First-principles data

Q: What does r²SCAN give for AlGaMgS3Se (Cm)?
A: The volume is 23 A^3/atom.

Q: What does SevenNet-0 (machine-learned potential) give for La5NO2S4 (C2/m)?
A: The volume is 22 A^3/atom.

Q: What does r2SCAN+rVV10 give for NiMoNb4 (P4/mmm)?
A: The volume is 16 A^3/atom.

Task: estimate the HSE result for TlKCl4 (I4_1/a).
Answer: volume 32 A^3/atom
In the lab, TlKCl4 (I41/a) shows a volume of 30.33 Å³/atom (diffraction).

Task: estimate the HSE result for Mg5SrO6 (C2/m).
Answer: volume 11 A^3/atom

Task: estimate the PET-MAD-S 1.6 (machine-learned potential) result for Ga8P2As4BiSb (I-42m).
Answer: volume 24 A^3/atom

Task: estimate the GGA-PBEsol result for ordered Cs2Zn0.5Cd0.5SbH (Pm).
Answer: volume 36 A^3/atom

Q: What does GGA-PBEsol give for rock salt quicklime (Fm-3m)?
A: The volume is 14 A^3/atom.
In the lab, it shows a volume of 13.92 Å³/atom (298 K, diffraction).

Q: What does PET-MAD-S 1.6 (machine-learned potential) give for Mo3Ti (P2_1/m)?
A: The volume is 16 A^3/atom.

Task: estimate the r²SCAN result for InCdLiSe3 (P1).
Answer: volume 27 A^3/atom

Q: What does HSE06+D3 give for TiZrHfSe6 (Cm)?
A: The volume is 25 A^3/atom.

Task: estimate the r2SCAN+rVV10 result for Ni2PtAgCu4 (Pmm2).
Answer: volume 12 A^3/atom

Q: What does MACE-MPA-0 (machine-learned potential) give for Rb2Cd2OSe2 (P-1)?
A: The volume is 28 A^3/atom.

Task: estimate the rev-vdW-DF2 result for Ge6TeSe2S3 (P1).
Answer: volume 24 A^3/atom

Task: estimate the GGA-PBEsol result for Cu4RbFr3 (Pmmm).
Answer: volume 36 A^3/atom

Q: What does r²SCAN give for ordered Ba0.5Sr0.5Ni2Zn3 (Amm2)?
A: The volume is 17 A^3/atom.